Within DFT (PBEsol), CuAlCr<sub>4</sub>S<sub>8</sub> in No. 216 (at 3 gigapascals) is found to have a net moment of 0.85 μB per atom.
PbS in No. 62 (at the lattice parameters of SnS) was studied in r²SCAN+rVV10, where its highest zone-centre vibration of the computed cell equals 285.0 cm⁻¹.
ScVZn<sub>2</sub> in No. 123 (+3.6% shear deformation between [100] and [001]) was studied in DFT (PBEsol), where its density of states within about 0.2 eV of the Fermi level equals 0.866 states/eV per atom, its mean Fermi velocity equals 2.018 10⁵ m/s, its spin polarisation near the Fermi level equals -14.66 %, its largest spin moment on one atom equals 1.344 μB, its energy relative to the unstrained cell equals 5.377 meV/atom and its shear stress equals 3.026 GPa.
Within PET-MAD-S 1.6+D3(BJ) (machine-learned potential), In<sub>2</sub>PAs in No. 115 ((001)-plane biaxial strain: +1.2%) is found to have a lowest optical phonon at the zone centre (negative if imaginary) of 61.25 cm⁻¹.
SrCa<sub>3</sub>Zn<sub>2</sub>N<sub>4</sub> in No. 38 was studied in r2SCAN meta-GGA, where its volume equals 16.9 Å³ per atom.
Pb<sub>2</sub>HfTiO<sub>6</sub> in No. 225 was studied in MACE-MPA-0 (machine-learned potential), where its shear modulus (Hill average) equals 42.22 GPa, its Young's modulus (Hill average) equals 117.2 GPa, its elastic constant C11 equals 294.5 GPa, its elastic constant C12 equals 112.9 GPa, its elastic constant C44 equals 23.84 GPa and its Poisson's ratio (Hill average) equals 0.387.
Within DFT (PBEsol), FeCoPtNi in Pmm2 (+1.6% uniaxial strain along [010], other dimensions held) is found to have a mean distance to the nearest neighbour of 2.515 Å, a shortest distance from Fe to its first shell of neighbours of 2.521 Å and a longest distance from Fe to its first shell of neighbours of 2.611 Å.
LiInO<sub>2</sub> in No. 65 was studied in mBJ, where its hole mass (harmonic mean over directions) equals 2.086 m_e.
Within RPBE, L12 Ni<sub>3</sub>Ge in No. 221 (remark: doubtful) is found to have a density of states within about 0.2 eV of the Fermi level of 0.520 states/eV per atom.
CoPdNiSi<sub>6</sub> in No. 44 (-0.8% [010] uniaxial strain) was studied in SCAN, where its density of states within about 0.2 eV of the Fermi level equals 0.142 states/eV per atom.
ZnSnO<sub>3</sub> in No. 161 was studied in DFT (PBE), where its volume equals 11.8 Å³ per atom.
Bi<sub>2</sub>RuAlO<sub>6</sub> in No. 12 was studied in SCAN, where its density of states within about 0.2 eV of the Fermi level equals 0.404 states/eV per atom.
Nb<sub>2</sub>CP in No. 26 (at 4.5 gigapascals) was studied in optB88-vdW, where its volume equals 14.2 Å³ per atom.
CrAl<sub>2</sub>B<sub>2</sub> in No. 44 was studied in DFT (PBE) (remark: doubtful: it includes the strain energy of another functional's geometry), where its energy of formation equals 0.10 eV per atom.
Within HSE06@PBE, SnGe<sub>3</sub>Si<sub>2</sub>N<sub>8</sub> in No. 6 is found to have a calculated smallest direct gap of 3.621 eV.
beta-Si<sub>3</sub>N<sub>4</sub> (initial structure: P63/m) was studied in MACE-MPA-0 (machine-learned potential), where its volume equals 10.6 Å³ per atom. When it is measured, the volume is 10.39 Å³/atom (150 K, diffraction).